DFT results

| crystal | symmetry | system | functional | remark | result | measured |
|---|---|---|---|---|---|---|
| IrTe3 | P21/c | - | r2SCAN+rVV10 | - | ΔE$_f$ -0.28 eV atom⁻¹ | - |
| KCaVO$_4$ | No. 2 | nonmagnetic calculation | HSE06 | - | theoretical electronic band gap 5.69 eV | - |
| Ba$_{12}$Ni$_{11}$O$_{33}$ | No. 155 | - | r2SCAN+U | - | theoretical minimum direct energy gap 1.31 eV | - |
| InGaSe$_3$ | No. 9 | - | r2SCAN+rVV10 | - | ρ 5.23 g/cm³; energy relative to the most stable decomposition products 17 meV/atom; cohesive energy 3.43 eV atom⁻¹ | - |
| KAuS | No. 63 | - | r2SCAN+rVV10 | - | V/N 29.6 Å^3/atom | volume = 26.89 Å³/atom (diffraction) |
| GaGeNbO6 | I-4 | - | r2SCAN | - | elastic shear modulus 105 GPa; Young's modulus E 269 GPa | - |
| VW$_4$ | No. 166 | - | r2SCAN | - | V/N 15.4 Å^3/atom | - |
| ZrGe$_2$O$_6$ | No. 136 | temperature: 300 | Boltzmann equation in r2SCAN | - | mean phonon thermal conductivity at 300 K calculated with the r2SCAN functional 9.7 W/m·K; lattice thermal conductivity along the least conductive direction at 300 K (BTE, r2SCAN) 9.07 W/m·K; ratio of κ$_L$ in the most conductive direction to that in the least conductive at 300 K (Boltzmann transport, r²SCAN) 1.19; average relative linewidth ⟨Γ/ω⟩ at 300 K from the r2SCAN phonon Boltzmann equation 2.30 %; proportion of κ$_L$ due to wave-like phonon tunnelling at 300 K (Boltzmann equation, r2SCAN) 8.00 % | - |
| Na6CaLaTe2 | P4/nmm | (001) surface | r2SCAN | - | surface energy per unit area 0.20 J/m² | - |
| ordered In$_{0.5}$Ga$_{0.5}$O | No. 140 | - | HSE06+D3 | - | ΔE$_f$ -1.37 eV atom⁻¹ | - |
| Mg3As2I12 | P-3 | - | HSE06 | - | theoretical electronic band gap 3.23 eV | - |
| NaSc2Te4 | P2/m | - | r2SCAN | - | net magnetic moment μ 0.00 μ_B/atom | - |
| trigonal SbSiTe3 | P-31c | - | HSE06+D3 | - | net magnetic moment μ 0.00 μ_B/atom | - |
| Si(SO$_4$)$_2$ | No. 147 | - | HSE06 with spin-orbit coupling where it matters, at 300 K | - | density of states effective mass of holes calculated with the HSE06 hybrid functional 6.09 m₀ | - |
| SnBiAsTe | No. 160 | - | r2SCAN | - | V/N 30.5 Å^3/atom | - |
| AcTe2S | Cmcm | - | r2SCAN+rVV10 | - | V/N 30.3 Å^3/atom | - |
| ScSbO3 | Pna21 | - | r2SCAN | - | ρ 5.39 g/cm³; cohesive energy 5.54 eV atom⁻¹ | - |
| Cd4Sb4AsP3 | C2 | (11-3) surface | r2SCAN | may be polar | surface energy per unit area 0.44 J/m² | - |
| orthorhombic perovskite CaVO$_3$ | - | double counting: following, bands: r2scan, kelvin: 600, wavelength: 5000 | r2SCAN+DMFT at 600 K with no U on the anions, paramagnetic | - | energy of the lowest-lying plasmon mode within DMFT (polarisation-averaged or polarised along the best-conducting direction) 1.55 eV | - |
| Ag$_6$Sn$_3$Ge$_4$Si$_3$P$_{12}$(10$\bar{1}$0) | No. 146 | - | r2SCAN+rVV10 | may be polar | surface energy per unit area 1.06 J/m² | - |
| MoOs3 | Pmm2 | - | r2SCAN | - | V/N 14.4 Å^3/atom | - |
| Pd5Au7 | C2/m | - | r2SCAN | - | V/N 16.4 Å^3/atom | - |
| WRuOs | No. 40 | - | r2SCAN | - | ρ 18.16 g/cm³; energy relative to the most stable decomposition products 104 meV/atom; cohesive energy 7.40 eV atom⁻¹; density of states at the Fermi energy 0.85 per eV per atom | - |
| Mg2HgZnSb4 | Pc | - | r2SCAN | - | energy relative to the most stable decomposition products 68 meV/atom | - |